C5H4P2O3Te2 in No. 2 / HSE06+D3(BJ) / average volume per atom 15 A^3/atom
Ta5W3 in No. 123 / MN15-L / electronic DOS in a window of about ±0.2 eV centered on the Fermi energy 0.901 states/eV per atom
FePt2Pd6 in C2/m / r2SCAN / electronic DOS in a window of about ±0.2 eV centered on the Fermi energy 0.899 states/eV per atom / near-E_F spin polarization -25.09 % / maximum local spin moment 3.610 Bohr magnetons
NaBeAs in No. 194, +2% biaxial strain parallel to (10-10) / HSE12s / computed electronic band gap 1.9 eV
tungsten digermanide in No. 180 / BEEF-vdW / electronic DOS in a window of about ±0.2 eV centered on the Fermi energy 0.338 states/eV per atom
Mg3Si2GeP6 in No. 5 / SevenNet-l3i5 (machine-learned potential) / G_H 22.95 GPa / Hill-averaged Young's modulus 61.75 GPa / Voigt-Reuss-Hill Poisson ratio ν_VRH 0.346 / aggregate compressional wave velocity V_P 6.276 km/s / v_t (polycrystal) 3.049 km/s / Debye temperature derived from elastic moduli 365.5 K
WSeTe in Cm / r2SCAN+D3(BJ) (remark: doubtful: two programs disagree under rev-vdW-DF2) / energy difference ΔE with respect to the C2/m ordered configuration 52.25 meV atom⁻¹
Cu9Hg2Ge in P4/mmm, on the lattice of Cu9Zn2Ge / HISS / computed electronic band gap 0.0 eV
Zr5TaSi4 in P4/m, +2.4% biaxial strain in the (001) plane, other dimensions held / PBEsol / electronic DOS in a window of about ±0.2 eV centered on the Fermi energy 0.656 states/eV per atom / energy difference ΔE with respect to the unstrained lattice 22.00 meV atom⁻¹ / avg. in-plane stress (+ = tension) 8.138 GPa
PbTiGeO5 in No. 15, P = 16 GPa / r2SCAN / volume change -10.06 %
antifluorite magnesium silicide, under uniaxial strain of +2.4% in the [111] direction / r2SCAN (remark: without LO-TO splitting) / highest-frequency Γ mode without LO–TO splitting 288 cm⁻¹; vs measured: unstrained Mg2Si (Fm-3m): highest zone-centre phonon = 267 cm⁻¹ (at 300 K)
N-Nb2O5 in C2/m, -1.5% biaxial strain in the (100) plane / PBEsol / minimum optical phonon frequency ω_min at the Γ point (imaginary modes negative) 46.14 cm⁻¹
Sc3Ag2In in P4/mmm / LDA / electronic DOS in a window of about ±0.2 eV centered on the Fermi energy 0.917 states/eV per atom
iron trigallide in No. 136, shear strain of +6.75% between the [100] and [001] directions / r2SCAN / computed electronic band gap 0.5 eV
PdNi2AgIn6 in Pm / PBEsol / average volume per atom 19 A^3/atom
TiRhPtZn in No. 119 / PBEsol / ρ 12.07 g/cm³ / avg. NN distance r_NN 2.642 Å / cell parameter a 4.426 Å / c lattice constant 5.775 Å / average Rh-site bond length (8 nearest neighbors) 2.642 Å